alpha-titanium (P6_3/mmc, No. 194) was studied in DFT-PBE, where its density of states N(E) averaged over approximately EF ± 0.2 eV equals 1.092 states/eV per atom and its energy relative to bcc equals -111.2 meV atom⁻¹. When unstrained GaN (P63mc) is measured, the volume is 11.52 Å³/atom (diffraction). gallium nitride (+3.6% equibiaxial strain in (11-20)) was studied in Tersoff (force field), where its average volume per atom equals 11.9 Å³/atom. molybdenum tin sulfide (Mo3SnS8) (Imm2, No. 44) (+0.75% equibiaxial strain in (010)) was studied in PBE+D3(BJ), where its calculated band gap equals 0.00 eV. ordered Ba0.5Sr0.5HfO3 (P4/mmm, No. 123) (ε_[001] = -2.4%, uniaxial) was studied in DFT-PBEsol, where its average volume per atom equals 13.8 Å³/atom. Within GFN1-xTB (tight binding), B4SbAs2P (P-42m, No. 111) is found to have a c44 of 136.4 GPa, a polycrystalline Poisson's ratio ν (Hill average) of 0.190, an empirically estimated Vickers hardness of 17.25 GPa, a polycrystalline longitudinal sound velocity of 7.519 km/s, a speed of sound (shear waves, polycrystal) of 4.651 km/s and an elastic-constant Debye temperature TD of 639.9 K. strontium tin lead oxide (Sr2SnPbO6) (Pmm2, No. 25) was studied in PW91, where its average volume per atom equals 15.5 Å³/atom. intermetallic FeMnNi (P3m1, No. 156) was studied in PET-OMat-S (machine-learned potential), where its c44 equals 94.03 GPa, its polycrystalline Poisson's ratio ν (Hill average) equals 0.162, its polycrystalline longitudinal sound velocity equals 5.497 km/s, its speed of sound (shear waves, polycrystal) equals 3.491 km/s and its elastic-constant Debye temperature TD equals 519.3 K. cobalt palladium silicide (Co3PdSi4) (R3, No. 146) was studied in DFT-PBEsol, where its average volume per atom equals 11.4 Å³/atom. Within PBE+U, barium lutetium manganese oxide (BaLuMn4O7) (Cc, No. 9) is found to have an average volume per atom of 14.5 Å³/atom. platinum iridium silicide (PtIrSi) (F-43m, No. 216) was studied in DFT-PBE, where its density of states N(E) averaged over approximately EF ± 0.2 eV equals 0.290 states/eV per atom and its mean Fermi velocity ⟨vF⟩ equals 10.63 10⁵ m/s. ruthenium vanadium oxide (RuVO4) (Cmmm, No. 65) (+1% equibiaxial strain in (001)) was studied in TPSS, where its calculated band gap equals 0.00 eV. Within DFT (r2SCAN), silver thallium selenide (Ag2TlSe2) (I4/mmm, No. 139) is found to have a density of states N(E) averaged over approximately EF ± 0.2 eV of 0.693 states/eV per atom. manganese selenide (P4/nmm, No. 129) was studied in rev-vdW-DF2, where its net magnetization equals 0.68 μB/atom. Within DFT (LDA), Ge2SiN4 (Pm, No. 6) (ε_[010] = -2%, uniaxial) is found to have a largest N–ligand distance in the first coordination shell of 1.856 Å and an average lateral strain of 0.412 %. ordered Zn0.8Hg0.2Te (Imm2, No. 44) was studied in DFT (LDA), where its E_f equals -0.36 eV atom⁻¹. Au2AgCu (Fm-3m) (on the lattice of Pt2AgCu) was studied in DFT-PBE, where its density of states N(E) averaged over approximately EF ± 0.2 eV equals 0.268 states/eV per atom and its mean Fermi velocity ⟨vF⟩ equals 12.91 10⁵ m/s.